Lattice constant a, by material and method

### Ge-I
| source | value | notes |
|---|---|---|
| GGA-PBEsol | 5.674 Å | calculated |
| SCAN | 5.669 Å | calculated |
| DFT-LDA | 5.625 Å | calculated |
| r2SCAN+D3 | 5.648 Å | calculated |
| LAK | 5.789 Å | calculated |
| r²SCAN | 5.675 Å | calculated |
| rev-vdW-DF2 | 5.725 Å | calculated |
| GGA-PBE | 5.761 Å | calculated |
| measured | 5.65 Å | experimental reference value |
| measured | 5.658 Å | diamond, single crystal, 298 K, undoped |

### CsIn3 (I-4m2)
| source | value | notes |
|---|---|---|
| GGA-PBEsol | 7.059 Å | calculated |
| HSE | 7.161 Å | calculated |
| r²SCAN | 7.126 Å | calculated |
| measured | 7.047 Å | diffraction |

### WCl6 (R-3)
| source | value | notes |
|---|---|---|
| GGA-PBE | 6.86 Å | calculated |
| BEEF-vdW | 6.459 Å | calculated |
| SCAN | 6.189 Å | calculated |
| vdW-DF-cx | 6.128 Å | calculated |
| HSE06+D3 | 6.32 Å | calculated |
| DFT-LDA | 5.867 Å | calculated |
| GGA-PBEsol | 6.239 Å | calculated |
| LAK | 6.123 Å | calculated |
| measured | 6.1 Å | α |
| measured | 6.088 Å | α |
| measured | 6.09 Å | α |

### YbSi3 (I4/mmm)
| source | value | notes |
|---|---|---|
| r²SCAN | 7.143 Å | calculated |
| measured | 7.166 Å | 293 K, diffraction |